First-principles data

InGaSe2 (space group I222), ε_biax = +0.75% in the (001) plane
functional: r2SCAN
mean atomic volume: 26.4 A^3/atom

In3GaP2As2 (space group P-4m2), +1.5% shear strain between [100] and [001]
functional: PBE
strain energy: 0.680 meV/atom
shear component of the stress tensor: 0.565 GPa

CsLiCrO4 (cesium lithium chromate) (space group F-43m), under biaxial strain of +3% in the (111) plane, other dimensions fixed
functional: PBE
remark: without LO-TO splitting
highest Γ-point phonon frequency: 896 cm⁻¹

vacancy-ordered double perovskite Cs2SnCl6 (space group Fm-3m)
functional: r2SCAN
calculated bandgap: 3.21 eV
experiment: band gap = 3.9 eV (vacancy-ordered double perovskite)

Ni3In3Sn2 (space group Pm)
functional: r2SCAN
ρ_calc: 8.329 g/cm^3
⟨d_NN⟩: 2.613 Å
unit-cell edge length a: 6.525 Å
unit-cell parameter b: 3.534 Å
c: 6.624 Å
β (conventional cell): 98.44 °

PdN6H12O4 (space group C2/m)
functional: r²SCAN+rVV10
formation enthalpy: -0.38 eV per atom

AlGaSb2 (space group P-4m2)
functional: PBE0@PBE
calculated bandgap: 1.60 eV

BaCaCd4Sb4 (space group P2/m), +4.5% uniaxial strain parallel to [010]
functional: revPBE
remark: doubtful
D(E) averaged from about 0.2 eV below to about 0.2 eV above E_F: 0.036 states/eV per atom

L11 PtCu (space group R-3m), +0.5% biaxial strain in the (0001) plane
functional: PBE
remark: doubtful
D(E) averaged from about 0.2 eV below to about 0.2 eV above E_F: 0.449 states/eV per atom

Ga4TeSe3 (space group P3m1), +0.75% uniaxial strain parallel to [1-100]
functional: PET-OMAD-S+D3(BJ) (machine-learned potential)
strain energy: 0.322 meV/atom
uniaxial stress σ (positive in tension): 0.572 GPa

Be2Zn3S3Se2 (space group R3m), ε_biax = -1.5% in the (0001) plane
functional: PBEsol
unit-cell edge length a: 3.664 Å
c: 46.38 Å
ρ_calc: 4.326 g/cm^3
⟨d_NN⟩: 2.249 Å
shortest bond length from S to its first coordination sphere: 2.201 Å
longest center-to-vertex distance in the S coordination polyhedron: 2.314 Å

cubic lead titanium oxide
functional: PBE+U
mean atomic volume: 12.5 A^3/atom
experiment: PbTiO3 (P4mm): volume = 12.67 Å³/atom (158 K, diffraction)

Zr4SSe6Te (space group P3m1), ε_biax = -1% in the (0001) plane
functional: GFN1-xTB (tight binding)
remark: doubtful: it relaxed to a cell whose proportions differ from the given one's by over 8%
calculated minimum direct band gap: 0.040 eV

AsPSe3 (space group C2/m)
functional: PET-OMAD-S+D3(BJ) (machine-learned potential)
formation enthalpy: -0.08 eV per atom

SnGeSi2O8 (space group P3), 6 GPa
functional: r2SCAN
m_e*: 0.54 m0

CsKCdSe2 (space group P-4m2)
functional: LDA
calculated minimum direct band gap: 1.245 eV

Nb2TiRuO8 (space group P2/m)
functional: PBE
formation enthalpy: -2.36 eV per atom

Co3Ni2 (space group C2/m)
functional: MACE-MPA-0 (machine-learned potential)
mean atomic volume: 11.0 A^3/atom

GeSi3 (space group P3m1), -2% biaxial strain in the (10-10) plane
functional: LDA
min. optical phonon freq. at Γ (imag. as negative): 71.08 cm⁻¹

Sc3InN4 (space group P-43m), ε_biax = -1% in the (111) plane
functional: rev-vdW-DF2
calculated minimum direct band gap: 2.162 eV

rock salt lead(II) selenide (space group Fm-3m), -3% uniaxial strain parallel to [111]
functional: PET-OMAD-S (machine-learned potential)
strain energy: 2.175 meV/atom
uniaxial stress σ (positive in tension): -0.792 GPa

Li2NbBiO6 (space group R3)
functional: MACE-MPA-0 (machine-learned potential)
bulk modulus: 75 GPa

Fe2CoGa (space group P4/mmm)
functional: PET-OMat-S (machine-learned potential)
formation enthalpy: -0.12 eV per atom

NbVSiGe (space group Pmm2), 10 GPa
functional: PBEsol
ρ_calc: 7.226 g/cm^3
⟨d_NN⟩: 2.540 Å
mean distance d_avg of the 12 nearest atoms from the Nb site: 2.744 Å